Calculated properties

Task: estimate the MACE-MPA-0 (machine-learned potential) result for Cs₂Li₄PSb [No. 25].
Answer: volume 29.1 Å³ per atom

Task: estimate the DFT-PBEsol result for CdGa2PbAs4 [I-42m].
Answer: volume 25.9 Å³ per atom

Q: What does PET-OMAD-S (machine-learned potential) give for Rb₂SrCd₂S₄ [No. 12] (-2% biaxial strain in the (001) plane)?
A: The volume is 27.1 Å³ per atom.

Q: What does DFT-HSE06 give for PdNi2Sn4 [R-3m] (at 16 GPa)?
A: The volume is 17.0 Å³ per atom.

Task: estimate the SG4 result for Ti2Sn [Cmmm].
Answer: volume 17.8 Å³ per atom
Measurements on Ti2Sn (P63/mmc) find a volume of 17.81 Å³/atom (diffraction).

Q: What does DFT-PBEsol give for Mg5SSeTe3 [R3m] (+0.8% uniaxial strain along [0001])?
A: The volume is 29.6 Å³ per atom.

Task: estimate the DFT-PBEsol result for MgS₂ [No. 205] (+1% biaxial strain in the (001) plane).
Answer: volume 18.8 Å³ per atom

Task: estimate the DFT-r2SCAN result for HfSiS₄ [No. 141].
Answer: volume 20.9 Å³ per atom

Q: What does PET-OMat-S (machine-learned potential) give for tetragonal silicon disulfide (+0.8% biaxial strain in the (001) plane)?
A: The volume is 23.4 Å³ per atom.
When unstrained SiS2 (I-42d) is measured, the volume is 21.34 Å³/atom (diffraction).

Task: estimate the DFT-r2SCAN result for PtNi₅ [No. 10].
Answer: volume 11.4 Å³ per atom

Q: What does DFT (LDA) give for Ti3Bi [Pm-3n]?
A: The volume is 17.4 Å³ per atom.

Q: What does HISS give for FeSb₂ (iron diantimonide) [No. 140]?
A: The volume is 21.5 Å³ per atom.
Experiment gives FeSb2 (Pnnm) a volume of 20.32 Å³/atom (diffraction).

Task: estimate the DFT-r2SCAN result for HfO₂ (hafnium oxide) [No. 137] (at 2.5 GPa).
Answer: volume 10.8 Å³ per atom
In experiments on HfO2 (P21/c) at ambient pressure, the volume is 11.53 Å³/atom (diffraction).

Q: What does DFT-r2SCAN give for Y2Ga2AlAs5 [R3m]?
A: The volume is 26.9 Å³ per atom.

Q: What does DFT-r2SCAN give for CaSiO₃ (calcium metasilicate) [No. 19]?
A: The volume is 13.5 Å³ per atom.
Experimentally, CaSiO3 (P-1) has a volume of 13.26 Å³/atom (diffraction).

Q: What does DFT-PBEsol give for InAl₃Sb₄ [No. 156] (+3% biaxial strain in the (11-20) plane)?
A: The volume is 31.7 Å³ per atom.

Q: What does DFT-r2SCAN give for HgSe (mercury selenide) [No. 154] (-0.75% uniaxial strain along [1-100])?
A: The volume is 27.7 Å³ per atom.
In experiments on unstrained HgSe (F-43m), the volume is 28.15 Å³/atom (diffraction).

Q: What does SOGGA give for CaPdAuZn [R3m]?
A: The volume is 19.8 Å³ per atom.

Task: estimate the DFT-r2SCAN result for MoPt₅ [No. 189].
Answer: volume 15.3 Å³ per atom

Q: What does PBE0 give for MgCd₂Zn₄O₇ [No. 8] (+0.5% biaxial strain in the (001) plane)?
A: The volume is 10.7 Å³ per atom.

Q: What does PET-OMAD-S (machine-learned potential) give for Sr₂GaPO₆ [No. 225]?
A: The volume is 10.4 Å³ per atom.

Q: What does DFT-HSE06 give for RhPtZnGa [No. 47]?
A: The volume is 13.9 Å³ per atom.

Q: What does mBEEF give for HfCuSn [No. 186]?
A: The volume is 17.9 Å³ per atom.

Task: estimate the DFT-r2SCAN result for NaBaLaWO₆ [No. 216].
Answer: volume 15.7 Å³ per atom

Task: estimate the DFT-PBEsol result for Rh3CoGa2 [P2/m] (remark: doubtful: it relaxed to a cell whose proportions differ from the given one's by over 8%).
Answer: volume 13.0 Å³ per atom

Task: estimate the PET-MAD-S 1.6 (machine-learned potential) result for Nb₆InSn [No. 200] (+1% uniaxial strain along [001]).
Answer: volume 18.9 Å³ per atom

Task: estimate the rMS-RPBEl result for In₂B₂PSb₃ [No. 156].
Answer: volume 24.0 Å³ per atom

Task: estimate the MS0 result for Ti₃Mo₂WB₆ [No. 5].
Answer: volume 10.2 Å³ per atom

Q: What does DFT-HSE06 give for ZnNi₂Ga [No. 123]?
A: The volume is 11.9 Å³ per atom.

Task: estimate the WC result for β-mercury sulfide.
Answer: volume 25.1 Å³ per atom
When it is measured, the volume is 25.05 Å³/atom (diffraction).

Q: What does DFT-r2SCAN give for BaTiF₆ (barium hexafluorotitanate) [No. 225]?
A: The volume is 22.3 Å³ per atom.

Q: What does rVV10 give for Te₂P₂Se [No. 12]?
A: The volume is 25.6 Å³ per atom.